First-principles data

crystal	space group	case	method	remark	atomic volume [A^3/atom]	measured
monoclinic AuSb₃O₆	P2/m	under 10 GPa	DFT (PBEsol)	-	13	-
C26H12Br4FeO2S12	C2/c	-2% biaxial strain in the (001) plane	r2SCAN+D3(BJ)	-	15	unstrained C26H12Br4FeO2S12 (C2/c): volume = 15.47 Å³/atom (296 K, diffraction)
monoclinic C₇H₄Cl₂O	P2₁	-	r2SCAN+rVV10	-	12	volume = 12.56 Å³/atom (120 K, diffraction)
Ti2NiZn5	I4/mmm	-1% biaxial strain in the (110) plane	DFT (r2SCAN)	-	14	-
tetragonal CuCdGe₂As₄	I-4	(001)-plane biaxial strain: +1.2%	PET-MAD-S 1.6 (machine-learned potential)	-	23	-
rhombohedral NaNCO	R3m	(0001)-plane biaxial strain: +1.2%	DFT (LDA)	-	13	unstrained NaNCO (R3m): volume = 13.93 Å³/atom (diffraction)
Ga4TiO8	C2/m	at 2 GPa	PET-OMat-S (machine-learned potential)	-	11	-
rhombohedral LiYPo₂	R-3m	-	r2SCANh	-	31	-
Ag3In2	C2/m	-	DFT (PBEsol)	-	20	-
Kr	R-3m	-	HSE06+D3	-	56	-
tetragonal La₄BiS₇	P-4m2	under 2 GPa	DFT (PBEsol)	-	23	-
rhombohedral Lu₆TeO₁₂	R-3	-	SevenNet-l3i5 (machine-learned potential)	-	13	-
tetragonal NbAs (niobium arsenide)	I4₁md	uniaxial strain ε = -0.75% along [110]	DFT (r2SCAN)	-	18	unstrained NbAs (I41md): volume = 17.39 Å³/atom (diffraction)
B20 RuGe	-	uniaxial strain ε = +0.75% along [001]	DFT (PBEsol)	-	14	-
orthorhombic Ba₅SrTi₄O₁₄	Amm2	under 1.5 GPa	DFT (r2SCAN)	-	14	-
hexagonal LuCoPb	P6₃/mmc	-	DFT (PBEsol)	-	19	-
ZnHg4Se2Te3	I-4m2	-0.5% biaxial strain in the (001) plane	DFT (r2SCAN)	-	32	-
tetragonal KAlSe₂	I-42d	-	DFT (PBEsol)	-	28	-
orthorhombic Hf₂TaGe₆	C222	-	DFT (r2SCAN)	-	17	-
PbSe	I4/mmm	-	r2SCAN+rVV10	-	29	PbSe (Fm-3m): volume = 28.45 Å³/atom (120 K, diffraction)
trigonal AlGaN₂	P3m1	-	AM05	-	11	-
monoclinic Au₈Zn₂Tl	C2/m	-	PET-MAD-S 1.6 (machine-learned potential)	doubtful: it relaxed to a cell whose proportions differ from the given one's by over 8%	18	-
orthorhombic RuCu₂Pt₂Pd₄	Imm2	-	PET-OMat-S (machine-learned potential)	-	15	-
tetragonal LiCd₂AlSe₄	I-4	-	rSCAN	-	26	-
cubic lanthanum aluminate	Pm-3m	-	revTPSS	-	11	volume = 11.11 Å³/atom (diffraction)
trigonal Pb₂CdHgSe₄	P3m1	-	DFT (PBEsol)	-	33	-
trigonal Ga₈P₃Sb₅	P3m1	-	DFT (r2SCAN)	-	26	-
chalcopyrite CdSnAs2	I-42d	+2% uniaxial strain along [100]	DFT (PBEsol)	-	28	-
rhombohedral CsS₃Br	R3m	-	DFT (PBEsol)	-	33	-
orthorhombic Zn₃SeTe₂	C222	(001)-plane biaxial strain: -1.5%	DFT (r2SCAN)	-	24	-
orthorhombic Co₂PtCu	Pmmm	-	DFT (r2SCAN)	-	12	-
rhombohedral Ga₃AsTe₃	R3m	under 1.5 GPa	DFT (PBEsol)	-	25	-